First-principles data

Compound & Space group & Case & Functional & Cell volume per atom [A^3/atom] & observed \\
\hline
GaSiAsS & P-6m2, no. 187 & - & r2SCAN+rVV10 & 22 & - \\
RbMo2SbO8 & C2/c & - & r2SCAN+rVV10 & 14 & - \\
PtZnGe & F-43m & - & r2SCAN meta-GGA & 17 & - \\
TaO2I & Cmcm, no. 63 & no spin & r2SCAN+rVV10 & 21 & - \\
BaPtV2O8 & C2/m, no. 12 & - & r2SCAN meta-GGA & 15 & - \\
LuI2Br & C2/m, no. 12 & - & r2SCAN+rVV10 & 39 & - \\
BeMoSe2S & P3m1 & - & HSE06+D3 & 17 & - \\
NaCaBO3 & P-62m & - & r2SCAN meta-GGA & 13 & - \\
LiPb2 & I41/amd & - & r2SCAN meta-GGA & 27 & - \\
Pd2AlI2 & R-3m, no. 166 & - & rev-vdW-DF2 & 25 & - \\
SrZnPF & P4/nmm, no. 129 & - & HSE06 hybrid DFT & 18 & volume 18.31 Å³/atom (diffraction) \\
Ca2Pt3Zn & R-3m, no. 166 & - & r2SCAN meta-GGA & 18 & - \\
PtIn2I6 & R-3, no. 148 & - & r2SCAN+rVV10 & 36 & - \\
Mo2TcC & R-3m, no. 166 & - & r2SCAN meta-GGA & 13 & - \\
CuGe2P3 & Imm2, no. 44 & - & HSE06 hybrid DFT & 19 & - \\
Li4TiS3Br2 & Imm2, no. 44 & - & r2SCAN meta-GGA & 18 & - \\